Formula	Space group	Case	Functional	Result	lab value
MnP-type NiSi	Pnma	-1% biaxial strain in the (001) plane	PBE	lattice constant a 5.139 Å; lattice constant b 3.324 Å; lattice constant c 5.687 Å; density 5.933 g/cm³; mean distance to the nearest neighbour 2.282 Å; shortest distance from Si to its first shell of neighbours 2.282 Å	NiSi (Pnma): a = 5.173, b = 3.338, c = 5.605 Å (diffraction, on the paper's own axes); unstrained NiSi (Pnma): density 5.99 g/cm³
monoclinic FeO6Sm2V	P21/c	-	PBE+U	lattice constant a 5.426 Å; lattice constant b 5.710 Å; lattice constant c 9.469 Å; β of the conventional cell 124.8 °	-
monoclinic ordered Ge0.25Si0.75O2	C2/m	biaxial ε_∥ = -1.6%, (001) plane	PBEsol	lattice constant a 8.357 Å; lattice constant b 5.380 Å; lattice constant c 4.326 Å; density 4.864 g/cm³; mean distance to the nearest neighbour 1.763 Å; shortest distance from O to its first shell of neighbours 1.748 Å	-
monoclinic Ni4Pd3Si	Pm	nonmagnetic calculation	PBEsol	lattice constant a 4.641 Å; lattice constant b 4.118 Å; lattice constant c 5.100 Å; density 9.977 g/cm³; mean distance to the nearest neighbour 2.407 Å	-
monoclinic AlMn2Sb	P21	biaxial ε_∥ = +0.8%, (100) plane	PBE	lattice constant a 4.908 Å; lattice constant b 5.032 Å; lattice constant c 4.983 Å; density 6.979 g/cm³; mean distance to the nearest neighbour 2.541 Å; shortest distance from Mn to its first shell of neighbours 2.517 Å	-
monoclinic AlN3Sc2	C2/m	ordering with C2/m symmetry, 44% of pairs unlike	PBEsol	lattice constant a 10.14 Å; lattice constant b 3.073 Å; lattice constant c 8.723 Å; density 4.292 g/cm³; mean distance to the nearest neighbour 2.132 Å; β of the conventional cell 115.2 °	-
triclinic O12Sb3Sr5	P-1	-0.8% uniaxial strain parallel to [010]	PBE	lattice constant a 5.916 Å; lattice constant b 5.939 Å; lattice constant c 8.405 Å; density 5.597 g/cm³; mean distance to the nearest neighbour 2.145 Å; shortest distance from Sr to its first shell of neighbours 2.383 Å	-
TaNb3N4	C2/m	at 2.5 GPa	r²SCAN	lattice constant a 10.30 Å; lattice constant b 3.089 Å; lattice constant c 5.461 Å; density 9.992 g/cm³; mean distance to the nearest neighbour 2.148 Å; shortest distance from Nb to its first shell of neighbours 2.194 Å	-
orthorhombic BiCd3P	Cmme	pressure: 0.5 GPa	PBEsol	lattice constant a 7.637 Å; lattice constant b 10.59 Å; lattice constant c 6.316 Å; density 7.505 g/cm³; mean distance to the nearest neighbour 2.688 Å; shortest distance from Bi to its first shell of neighbours 3.005 Å	-
rhombohedral AlCu	R-3m	+1.2% uniaxial strain parallel to [0001]	PBEsol	lattice constant a 2.741 Å; lattice constant c 12.36 Å; density 5.609 g/cm³; mean distance to the nearest neighbour 2.598 Å; shortest distance from Al to its first shell of neighbours 2.598 Å; longest distance from Al to its first shell of neighbours 2.741 Å	unstrained AlCu (η, C2/m): density 5.31 g/cm³
Sr2ZnWO6	P21/c	+1.5% biaxial strain in the (001) plane	PBE	lattice constant a 5.761 Å; lattice constant b 5.763 Å; lattice constant c 9.752 Å; density 6.608 g/cm³; mean distance to the nearest neighbour 2.077 Å; shortest distance from W to its first shell of neighbours 1.935 Å	Sr2ZnWO6 (P21/c): a = 5.63, b = 5.606 Å (powder X-ray diffraction, on the paper's own axes)
trigonal ordered Hf0.5Zr0.5N	P-3m1	+0.75% uniaxial strain parallel to [11-20]	r²SCAN	lattice constant a 3.162 Å; lattice constant c 10.89 Å; density 10.44 g/cm³; mean distance to the nearest neighbour 2.265 Å; shortest distance from N to its first shell of neighbours 2.253 Å; longest distance from N to its first shell of neighbours 2.303 Å	-
Tm2LaCo4Si4	Immm	-	PBE	lattice constant a 3.963 Å; lattice constant b 3.997 Å; lattice constant c 23.20 Å	-
O'3-NaNiO2	C2/m	-2.4% biaxial strain in the (001) plane	r²SCAN	lattice constant a 5.197 Å; lattice constant b 2.761 Å; lattice constant c 5.588 Å; density 5.006 g/cm³; mean distance to the nearest neighbour 1.986 Å; shortest distance from O to its first shell of neighbours 1.885 Å	NaNiO2 (C2/m): a = 5.319, b = 2.845, c = 5.583 Å (Rietveld refinement of powder X-ray and neutron diffraction, on the paper's own axes); unstrained NaNiO2 (monoclinic low-temperature form, C2/m): density 4.72 g/cm³
orthorhombic Cd3Mg4O7	Imm2	-1% uniaxial strain parallel to [010]	r²SCAN	lattice constant a 3.335 Å; lattice constant b 23.35 Å; lattice constant c 4.874 Å; density 4.781 g/cm³; mean distance to the nearest neighbour 2.016 Å; shortest distance from Cd to its first shell of neighbours 2.192 Å	-
trigonal GeSiW	P3212	+1.5% uniaxial strain parallel to [0001]	r²SCAN	lattice constant a 4.668 Å; lattice constant c 6.800 Å; density 11.04 g/cm³; mean distance to the nearest neighbour 2.632 Å; shortest distance from W to its first shell of neighbours 2.634 Å; longest distance from W to its first shell of neighbours 2.731 Å	-
high-temperature clinopyroxene CrLiO6Si2	-	-	PBE+U	lattice constant a 9.703 Å; lattice constant b 8.754 Å; lattice constant c 5.352 Å; β of the conventional cell 110.5 °	-
tetragonal F2HIn	P4/mmm	biaxial ε_∥ = +1.5%, (001) plane	PBE	lattice constant a 4.318 Å; lattice constant c 3.698 Å; density 3.705 g/cm³; mean distance to the nearest neighbour 2.004 Å; shortest distance from F to its first shell of neighbours 2.159 Å; longest distance from F to its first shell of neighbours 2.159 Å	-
Sr3HfTi2O9	Cmmm	+1% biaxial strain in the (001) plane	PBEsol	lattice constant a 5.652 Å; lattice constant b 16.96 Å; lattice constant c 3.964 Å; density 5.953 g/cm³; mean distance to the nearest neighbour 2.113 Å; shortest distance from O to its first shell of neighbours 1.943 Å	-
tetragonal CaO4Sn2Zn	I4mm	biaxial ε_∥ = -1%, (001) plane	PBE+D3(BJ)	lattice constant a 5.502 Å; lattice constant c 9.246 Å; density 4.827 g/cm³; mean distance to the nearest neighbour 2.083 Å; shortest distance from Zn to its first shell of neighbours 1.998 Å; longest distance from Zn to its first shell of neighbours 1.998 Å	-
trigonal ordered In0.75Ga0.25Te	P3m1	-	r2SCAN+D3(BJ)	lattice constant a 4.252 Å; lattice constant c 17.60 Å; density 5.570 g/cm³; mean distance to the nearest neighbour 2.749 Å; shortest distance from Ga to its first shell of neighbours 2.610 Å; longest distance from Ga to its first shell of neighbours 2.726 Å	-
orthorhombic ordered W0.5Mo0.5GeSi	Amm2	biaxial ε_∥ = +1%, (001) plane	PBE	lattice constant a 4.688 Å; lattice constant b 4.693 Å; lattice constant c 8.042 Å; density 9.032 g/cm³; mean distance to the nearest neighbour 2.646 Å; shortest distance from Mo to its first shell of neighbours 2.670 Å	-
rutile-type Br2Ca	-	pressure: 1 GPa	r²SCAN	lattice constant a 6.737 Å; lattice constant c 4.327 Å; density 3.381 g/cm³; mean distance to the nearest neighbour 2.870 Å; shortest distance from Ca to its first shell of neighbours 2.870 Å; longest distance from Ca to its first shell of neighbours 2.875 Å	Br2Ca (orthorhombic, Pnnm) at ambient pressure: density 3.353 g/cm³ (298 K)
tetragonal AgAl12NiRh2	I4/mmm	pressure: 8 GPa	PBEsol	lattice constant a 3.913 Å; lattice constant c 29.45 Å; density 5.127 g/cm³; mean distance to the nearest neighbour 2.624 Å; shortest distance from Ag to its first shell of neighbours 2.617 Å; longest distance from Ag to its first shell of neighbours 2.767 Å	-